According to PBEsol, monoclinic Lu₂AuZn (space group Pm, monoclinic) (remark: without LO-TO splitting) has a highest phonon wavenumber at q = 0 (without LO–TO splitting) of 169 cm⁻¹.
At the PBEsol level, cubic KNa₂P (space group Fm-3m, cubic) shows an E_f of -0.27 eV/atom.
According to HSE06, TiV2Mo9 (space group Immm) has a mean density of states in a window of roughly ±0.4 eV centred on EF of 0.469 states/eV per atom, a Γ-point frequency of the computational cell's topmost phonon branch of 316.7 cm⁻¹ and an energy of mixing ΔE_mix (reference states: VMo₃ and TiMo₃, both in space group Fm-3m) of -5.486 meV per atom.
At the PBEsol level, orthorhombic ZrGeO₄ (space group Cmmm, orthorhombic) shows a B0 of 218 GPa. In experiments on ZrGeO4 (I41/a), the bulk modulus is 238 GPa (high-pressure angle-dispersive powder X-ray diffraction).
At the PET-MAD-S 1.6+D3(BJ) (machine-learned potential) level, ZnHg4SSeTe3 (space group Cm) shows an arithmetic mean of the Voigt and Reuss shear moduli of 15.05 GPa, an aggregate Young's modulus Y (VRH) of 40.68 GPa, a νH of 0.352, an isotropic aggregate VP of 2.955 km s⁻¹, a transverse elastic wave velocity in the polycrystal of 1.414 km s⁻¹ and an elastic Debye temperature θD of 152.3 K.
At the PBEsol level, AgCuAl2O4 (space group P-6m2) (-1.2% biaxial strain in the (0001) plane) shows a volume per atom of 10.2 Å³/atom.
According to PBEsol, trigonal Pt₃CuAl₂ (space group P3m1, trigonal) has a volume per atom of 14.5 Å³/atom.
According to DD-RSH-CAM+SOC, rhombohedral CsKBr₂ (space group R-3m, rhombohedral) has a calculated energy band gap of 7.40 eV.
At the SevenNet-l3i5 (machine-learned potential) level, PtAu5 (space group Cmmm) (-2.4% biaxial strain in the (100) plane) shows a lowest zone-center optical phonon frequency (negative if imaginary) of 46.03 cm⁻¹.
According to r²SCAN+D3(BJ)-ATM, monoclinic Mg₂Cd₂Sn₂Se₅S (space group Cm, monoclinic) has an E_f of -0.85 eV/atom.
According to PBEsol, trigonal In₂Ga₂As₃Sb (space group P3m1, trigonal) (ε_[1-100] = +0.8%, uniaxial) has a lowest zone-center optical phonon frequency (negative if imaginary) of 27.63 cm⁻¹.
At the r²SCAN+SOC level, tetragonal Zr₂TiAg (space group P4₂/mmc, tetragonal) shows a volume per atom of 19.9 Å³/atom.